First-principles data

MgP2O6 (C2/m) | LDA | density 3.126 g/cm3 | mean nearest-neighbour (NN) spacing 1.581 Å | cell length a 9.516 Å | cell length b 3.482 Å | unit-cell edge length c 5.962 Å | conventional unit cell angle β 101.4 deg; vs measured: MgP2O6 (amorphous): density 2.43 g/cm³ (melt-quenched glass)
Au1 Rb1(110) (No. 221), 14.8-Å-thick slab | HSE06@PBE | ionization potential (IP) 3.73 eV
SnSi2C3 (Imm2), neutral C-on-Si antisite, 30-atom cell, from the pure elements | GGA-PBE | formation enthalpy 3.90 eV
Co1 O6 V2 (No. 12) | PBEsol+U | maximum site-projected spin moment 2.630 μB; vs measured: ordered moment 4.77 μB (for Co, including a large orbital part, at 4 K, by neutron diffraction, on a powder)
In3Sn (I4/mmm) | MACE-MPA-0 (machine-learned potential) | B0 33 GPa
Ge3 La1 Rh1 (No. 107), Sn_Ge center (4-fold site), 1 out of 15 | WC (remark: doubtful: it includes the strain energy of another functional's geometry) | energy of substitution 0.37 eV
orthorhombic PtSi(010), 5.5-Å-thick slab | r²SCAN+SOC (remark: doubtful: it includes the strain energy of another functional's geometry) | surface energy 1.55 J/m^2
Hf2 O12 Sr4 Ti1 Zr1 (No. 83) | MACE-MPA-0 (machine-learned potential) (remark: doubtful: the cell and its end members may not have kept one structure) | ΔH_mix relative to Sr₂HfTiO₆ (P4/mbm) and Sr₂HfZrO₆ (P4/mbm) 6.976 meV atom⁻¹
PbCdSSe (R3m), (11-20) surface, 4.2 Å film | BLYP | CBM depth below vacuum 3.09 eV
ordered MoS₁.₅Te₀.₅ (No. 156), V_S (q = 0) center (site 2 of 3), 24-atom host supercell, chemical potentials taken from the elemental phases | LDA (remark: doubtful: it includes the strain energy of another functional's geometry) | formation enthalpy 3.73 eV
Mg2 N4 Si1 Sn1(100) (No. 82), 11.8-Å-thick slab | GGA-PBEsol | ionization potential (IP) 5.27 eV
fcc Ti | GGA-PBE | average DOS within approximately ±0.4 eV of the Fermi level 1.704 states/eV per atom | Drude ħω_p (rms average over x, y and z) 5.779 eV | orientation-averaged ρλ product 5.483 10⁻¹⁶ Ω m²; vs measured: Ti (P63/mmc): plasma energy 2.52 eV (Drude fit by eye to infrared optical constants)
Al1 Ni5 (No. 12) | GGA-PBE | formation energy from the elements -0.27 eV per atom
Sc3In2N5 (Immm) | GGA-PBEsol (remark: doubtful) | electron band mass 0.46 mₑ
Ag3 Sn1 (No. 187) | r²SCAN+D3(BJ) | average DOS within approximately ±0.4 eV of the Fermi level 0.261 states/eV per atom
Ge1 Ni2 Y2 (No. 71) | r²SCAN | calculated band gap 0.00 eV